compound; symmetry; case; method; remark; result; measured
ordered W0.5Mo0.5N; #25; (110) slab, 7.0 Å thick film; DFT (r2SCAN); -; surface energy 1.79 J/m²; -
WSeS (tungsten sulfoselenide); #187; Sb-for-S substitution (Sb_{S}) (site 1 of 2), site fraction 1/12; DFT-PBE; doubtful: it includes the strain energy of another functional's geometry; substitution energy 2.75 eV; -
hcp Pb; P63/mmc; (0001) surface, 11.7 Å film; DFT-PBEsol; -; work function 3.81 eV; Pb (Fm-3m): work function 4.14 eV (photoelectric)
BiSb (bismuth antimonide); -; (11-20) slab, around 9 Å in thickness; HSE06@PBE; -; electron affinity 4.20 eV; -
lanthanum zinc tin germanide La2Zn6Sn2Ge; #38; -; DFT-PBEsol; -; calculated band gap 0.00 eV; -
HfTi3N2; Amm2; (010) surface, 10.4 Å film; rev-vdW-DF2; -; density of states within about 0.2 eV of the Fermi level 0.761 states/eV per atom; -
tetragonal rutile tin dioxide; -; (001) slab, 4.8 Å thick film; HSE06@PBE; -; ionization energy 7.62 eV; SnO2 (P42/mnm): ionisation energy 8.6 eV
Ti3TaNi2Al6 intermetallic; #10; (100) slab, 20.2 Å thick film; SevenNet-0 (machine-learned potential); -; surface energy 1.43 J/m²; -
ordered Hg0.25Zn0.75S0.5Se0.5; #38; Sb-for-S substitution (Sb_{S}) (next to 4 Zn), 12.5% Sb substitution; mBJ; -; "net spin moment of the cell 1 μB; largest spin moment on one atom 0.259 μB"; -
PtAgCu3 intermetallic; #160; neutral Pt vacancy (V_{Pt}), 35-site supercell; DFT-PBE; -; density of states within about 0.4 eV of the Fermi level 0.374 states/eV per atom; -
α-titanium tribromide; -; isolated sheet, 1-layer slab; optB88-vdW; -; work function 5.11 eV; -
ilmenite-type magnesium metagermanate; -; Zn-for-Mg substitution (Zn_{Mg}), site fraction 1/8; DFT-PBE; -; substitution energy 2.85 eV; -
CoPtPdNi intermetallic; #99; -; DFT-PBE; -; "density of states within about 0.2 eV of the Fermi level 1.103 states/eV per atom; mean Fermi velocity 3.390 10⁵ m/s; spin polarisation near the Fermi level -64.81 %; largest spin moment on one atom 1.923 μB"; -
Pd2Si (palladium silicide); #62; neutral Pd vacancy (V_{Pd}) (4-fold site), 24-site supercell; DFT (r2SCAN); -; "mean outward shift of the defect site's first shell of neighbours -0.076 Å; largest shift of a host atom 0.255 Å"; -
Ag2Cu2Al intermetallic; #160; -; EAM (force field); -; "shear modulus (Hill average) 32.12 GPa; Young's modulus (Hill average) 87.83 GPa; elastic constant C11 169.3 GPa; elastic constant C12 89.60 GPa; elastic constant C13 78.92 GPa; elastic constant C33 160.4 GPa"; -
AgAl; P-6m2; Pd substituting for Ag, 8.33% Pd; DFT-PBE; -; "lattice constant a 2.976 Å; lattice constant c 4.364 Å; mean distance from the doped site to its 12 nearest neighbours 2.850 Å; change in volume per atom -1.018 %"; -
ordered Si0.875Ge0.125; #8; neutral Ge vacancy (V_{Ge}), 32-atom supercell, Ge-rich conditions; PET-OMat-S (machine-learned potential); doubtful: the cell, or its vacuum, may be too small for this result; formation energy 2.95 eV; -
Ca2Ag7 intermetallic; #63; (001) slab, 21.4 Å thick film; DFT-PBE; -; work function 3.92 eV; -
ordered Al0.5In0.5N; #156; S-for-N substitution (S_{N}) (site 2 of 6), site fraction 1/24; PBEsol+D3(BJ); -; "calculated widest gap near the Fermi level 0.820 eV; calculated gap between filled and empty levels 0.000 eV"; Al0.5In0.5N (alloy, wurtzite, P63mc): optical gap 2.56 eV (film, sputtered on sapphire, degenerate n-type 10^20-10^21 cm-3, Burstein-Moss shifted)
ordered TiNCl0.5Br0.5; #25; -; PBE+D3(BJ); -; formation energy -1.57 eV per atom; -
Zr2Ta3 intermetallic; #166; (0001) slab, 4.9 Å thick film; DFT-PBEsol; -; surface energy 2.00 J/m²; -
anatase-type ZrO2; I41/amd; (100) surface, 6.0 Å film; rigid-ion Morse (force field); -; surface energy 2.07 J/m²; ZrO2 (amorphous): mean surface energy 0.5 J/m² (surface in air, drop solution calorimetry)
rhombohedral germanium selenide; #160; (11-20) slab, 3.9 Å thick film; HSE06@PBE; -; calculated band gap 1.49 eV; bulk GeSe (orthorhombic distorted rocksalt, Pnma): band gap 1.1 eV
YTaO4 (yttrium tantalate); #14; -; DFT-PBE; -; volume 12.7 Å³ per atom; YTaO4 (P2/c): volume 12.22 Å³/atom (diffraction)